Calculated properties

At the PBEsol+DMFT level, MgCo2BiO6 (R3) (-2% biaxial strain in the (0001) plane) shows a calculated E_gap of 0.00 eV.
According to HSE06, LaCoGe (P4/nmm) has a calculated E_gap of 0.00 eV.
According to HSE06@PBE, IrTe6Br3 (R-3c) (on the lattice of IrTe6I3) has a calculated E_gap of 1.70 eV.
According to r²SCAN, Mg2SSe (P3m1) has a calculated E_gap of 3.54 eV.
At the r²SCAN0+SOC level, InScBrI3 (P1) shows a calculated E_gap of 3.35 eV.
According to PBEsol+DMFT, MnAgIn2Te4 (I-42m) (+3% biaxial strain in the (001) plane) has a calculated E_gap of 0.00 eV.
At the HSE03 level, Bi3AlO (Pm-3m) shows a calculated E_gap of 0.00 eV.
According to HSE06, Cd2Zn6S5Te3 (P3m1) has a calculated E_gap of 0.63 eV.
At the HSE06 level, silver dicyanamide (Cmcm) shows a calculated E_gap of 4.14 eV.
At the r²SCAN level, Ti4GeN2 (Cmcm) (+3% uniaxial strain along [100], other dimensions held) shows a calculated E_gap of 0.00 eV.
According to PBE0, Ag2InAsTe4 (I-4) has a calculated E_gap of 1.64 eV.
At the HSE06 level, Ga6AlP6As (R3m) (at 1 GPa) shows a calculated E_gap of 1.99 eV.
At the RS-DDH level, Cd2SeTe (P3m1) (+3% shear strain between [0001] and [11-20]) shows a calculated E_gap of 1.08 eV.
According to TPSSh, MnZn3Te4 (R3m) (spins up-up-down) has a calculated E_gap of 1.86 eV.
According to rVV10, manganese bromide (C2/m) has a calculated E_gap of 1.55 eV. Experiment gives MnBr2 (P-3m1) a band gap of 5.1 eV (film, 2 layers, 1.7 K, scanning tunnelling spectroscopy).
According to HSE12, Ge2Bi2Te5 (Cm) has a calculated E_gap of 0.49 eV.
At the B1WC level, Sr2LuInTe4 (P2/m) (on the lattice of Sr2LaInTe4) shows a calculated E_gap of 0.91 eV.
According to vdW-DF-cx, Lu2NbVO8 (C2) (at 4.5 GPa) has a calculated E_gap of 2.60 eV.
According to HSE06, Ti2NbAl5 (I4/mmm) has a calculated E_gap of 0.00 eV.
According to B3PW91, cadmium zirconate (Pnma) has a calculated E_gap of 4.51 eV.
At the WC level, InSc2Ni (P4/mmm) shows a calculated E_gap of 0.00 eV.
At the PBEsol level, chromium diarsenide (Pnnm) (spins 90° spiral) shows a calculated E_gap of 0.00 eV.
According to PBEsol, Mg4Au3Ge (R-3m) has a calculated E_gap of 0.00 eV.
At the r²SCAN+D3(BJ) level, VS3 (Cmcm) (remark: not the ground state; doubtful: a missing or small moment may come from starting with too little spin, or none) shows a calculated E_gap of 0.00 eV.